DFT results

rhombohedral PdCoNi2Si8 (No. 166) (external pressure of 6 GPa) was studied in r2SCAN meta-GGA, where its cell parameter a equals 3.791 Å, its c-axis lattice parameter equals 37.81 Å, its density equals 5.373 g/cm³, its average nearest-neighbour interatomic distance equals 2.280 Å and its average distance from the Pd site to its 8 nearest neighbors equals 2.426 Å. orthorhombic Cu3Co4Ni5 (No. 25) was studied in r2SCAN meta-GGA, where its cell parameter a equals 3.442 Å, its cell parameter along the b axis equals 3.569 Å, its c-axis lattice parameter equals 10.68 Å, its density equals 9.107 g/cm³, its average nearest-neighbour interatomic distance equals 2.462 Å and its shortest Co–neighbor distance in the first coordination shell equals 2.437 Å. tetragonal BaMg2AgSi (No. 107) was studied in r2SCAN meta-GGA, where its cell parameter a equals 4.577 Å, its c-axis lattice parameter equals 12.00 Å, its density equals 4.252 g/cm³, its average nearest-neighbour interatomic distance equals 2.871 Å, its shortest Mg–neighbor distance in the first coordination shell equals 2.763 Å and its distance from Mg to its farthest first-shell neighbor equals 2.901 Å. In experiments on C4H8N10O8 (P-1), a = 5.769, b = 7.321, c = 8.406 Å (single crystal, 296 K, single-crystal X-ray diffraction, on the paper's own axes). Within r²SCAN+D3(BJ), triclinic C4H8N10O8 (No. 2) (+3% (001) biaxial strain) is found to have a cell parameter a of 5.931 Å, a cell parameter along the b axis of 7.513 Å, a c-axis lattice parameter of 7.909 Å, a density of 1.849 g/cm³, an average nearest-neighbour interatomic distance of 1.198 Å and a shortest H–neighbor distance in the first coordination shell of 1.020 Å. When TaSe2 (3R, R3m) at ambient pressure is measured, a = 3.437 Å and the density is 8.6 g/cm³. Within r²SCAN+D3(BJ), 3R-TaSe2 (R3m) (at 2 GPa) is found to have a cell parameter a of 3.423 Å, a c-axis lattice parameter of 18.77 Å, a density of 8.865 g/cm³, an average nearest-neighbour interatomic distance of 2.581 Å, a shortest Ta–neighbor distance in the first coordination shell of 2.579 Å and a distance from Ta to its farthest first-shell neighbor of 2.583 Å. Experimentally, SrGa2Te4 (Cccm) has a = 6.74, b = 11.621, c = 11.634 Å (diffraction, on the paper's own axes). orthorhombic SrGa2Te4 (No. 66) was studied in r2SCAN meta-GGA, where its cell parameter a equals 6.774 Å, its cell parameter along the b axis equals 11.79 Å, its c-axis lattice parameter equals 11.85 Å, its density equals 5.173 g/cm³ and its average nearest-neighbour interatomic distance equals 2.756 Å. rhombohedral Ta3Nb4C2N5 (No. 160) was studied in r2SCAN meta-GGA, where its cell parameter a equals 3.140 Å, its c-axis lattice parameter equals 53.74 Å, its density equals 10.95 g/cm³, its average nearest-neighbour interatomic distance equals 2.188 Å, its shortest Nb–neighbor distance in the first coordination shell equals 2.175 Å and its distance from Nb to its farthest first-shell neighbor equals 2.341 Å. Within r2SCAN meta-GGA, trigonal ordered Mg0.5Zn0.5Se (No. 156) (uniaxial strain ε = +3% along [0001]) is found to have a cell parameter a of 4.066 Å, a c-axis lattice parameter of 20.77 Å, a density of 4.148 g/cm³, an average nearest-neighbour interatomic distance of 2.506 Å, a shortest Mg–neighbor distance in the first coordination shell of 2.540 Å and a distance from Mg to its farthest first-shell neighbor of 2.619 Å. Within r2SCAN meta-GGA, cubic Ba2HfNbO6 (No. 225) (+2% (111) biaxial strain) is found to have a cell parameter a of 8.331 Å, a density of 7.383 g/cm³, an average nearest-neighbour interatomic distance of 2.234 Å, a shortest O–neighbor distance in the first coordination shell of 2.061 Å, a distance from O to its farthest first-shell neighbor of 2.105 Å and a strain component in the direction normal to (111) of -1.532 %. triclinic Na2Ba2UO2S4 (No. 2) was studied in HSE06 hybrid DFT, where its cell parameter a equals 6.367 Å, its cell parameter along the b axis equals 6.794 Å, its c-axis lattice parameter equals 6.820 Å, its density equals 4.624 g/cm³, its average nearest-neighbour interatomic distance equals 2.443 Å and its shortest O–neighbor distance in the first coordination shell equals 1.851 Å. orthorhombic Nb2MoO8 (No. 35) (uniaxial strain ε = -3.6% along [010]) was studied in HSE06 hybrid DFT, where its cell parameter a equals 3.808 Å, its cell parameter along the b axis equals 19.75 Å, its c-axis lattice parameter equals 3.998 Å, its density equals 4.526 g/cm³ and its average transverse strain equals 1.222 %. Y2Pt2In (P4/mbm) was studied in r2SCAN meta-GGA, where its cell parameter a equals 7.766 Å, its c-axis lattice parameter equals 3.643 Å, its density equals 10.32 g/cm³, its average nearest-neighbour interatomic distance equals 2.889 Å, its shortest Y–neighbor distance in the first coordination shell equals 2.850 Å and its distance from Y to its farthest first-shell neighbor equals 2.977 Å.